LaNi2AsN (Cmcm): theory against experiment

Resistivity at 300 K: calculated: r2SCAN 38 μΩ cm; phonons alone in r2SCAN, at 300 K 38.25 μΩ cm | lab: 350 μΩ cm (polycrystal, 295 K, DC resistivity)
Band gap: calculated: r2SCAN-L 0.00 eV; PBEsol 0.00 eV; PBEsol+DMFT 0.00 eV; LDA 0.00 eV; LAK 0.00 eV; LDA (VWN) 0.00 eV; r2SCAN+rVV10 0.00 eV; BEEF-vdW 0.00 eV; HSE06 0.00 eV; optB86b-vdW 0.00 eV; r2SCAN 0.00 eV; WC 0.00 eV | lab: 0 eV (metallic, no gap)